{"formula": "Bi2Te3", "case": "sheet", "xc": "PBE", "remark": "without LO-TO splitting", "highest zone-center phonon frequency [cm⁻¹]": 142}
{"formula": "CrBO3", "sg": "R-3c", "xc": "r2SCAN", "remark": "without LO-TO splitting", "highest zone-center phonon frequency [cm⁻¹]": 1261}
{"formula": "Cu₂InScO₄", "sg": "P3̄m1, trigonal", "case": "keeping the Cu₂InAlO₄ lattice", "xc": "SevenNet-l3i5 (machine-learned potential)", "remark": "without LO-TO splitting", "highest zone-center phonon frequency [cm⁻¹]": 792}
{"formula": "ordered MgSe₀.₅Te₀.₅", "sg": "Pmn2₁, orthorhombic", "xc": "SevenNet-0 (machine-learned potential)", "remark": "without LO-TO splitting", "highest zone-center phonon frequency [cm⁻¹]": 260}
{"formula": "Cd₃HgS₂Se₂", "sg": "Pmm2, orthorhombic", "xc": "Stillinger-Weber (force field)", "remark": "without LO-TO splitting", "highest zone-center phonon frequency [cm⁻¹]": 371}
{"formula": "Y₂Sc₂InN₅", "sg": "R3m, rhombohedral", "xc": "PET-OMat-S (machine-learned potential)", "remark": "without LO-TO splitting", "highest zone-center phonon frequency [cm⁻¹]": 586}
{"formula": "CoFe₂Ni", "sg": "Pmm2, orthorhombic", "xc": "EAM (force field)", "remark": "without LO-TO splitting", "highest zone-center phonon frequency [cm⁻¹]": 300}
{"formula": "hexagonal WC", "sg": "P-6m2", "case": "-2% biaxial strain in the (0001) plane", "xc": "PET-OMat-S (machine-learned potential)", "remark": "without LO-TO splitting", "highest zone-center phonon frequency [cm⁻¹]": 634}
{"formula": "Cd₃Hg₃Zn₂Se₈", "sg": "Cmm2, orthorhombic", "xc": "PET-OMat-S (machine-learned potential)", "remark": "without LO-TO splitting", "highest zone-center phonon frequency [cm⁻¹]": 196}
{"formula": "La₂PbSnO₆", "sg": "R3̄, rhombohedral", "xc": "PBE+U", "remark": "without LO-TO splitting", "highest zone-center phonon frequency [cm⁻¹]": 565}
{"formula": "Pb₂HfSnO₆", "sg": "P4/mmm, tetragonal", "xc": "SevenNet-0 (machine-learned potential)", "remark": "without LO-TO splitting", "highest zone-center phonon frequency [cm⁻¹]": 724}
{"formula": "ε-FeSi", "sg": "P213", "xc": "LDA", "remark": "without LO-TO splitting", "highest zone-center phonon frequency [cm⁻¹]": 487, "measured": "highest zone-centre phonon = 466 cm⁻¹ (cubic, single crystal, 20 K, infrared reflectivity with Kramers-Kronig analysis)"}